Task: estimate the MS2 result for C14 Laves phase NbFe2 in P63/mmc, No. 194.
Answer: cell volume per atom 12.9 Å³ per atom

Q: What does AM05 give for antifluorite magnesium stannide?
A: The cell volume per atom is 25.7 Å³ per atom.
Experimentally, it has a volume of 25.73 Å³/atom (diffraction).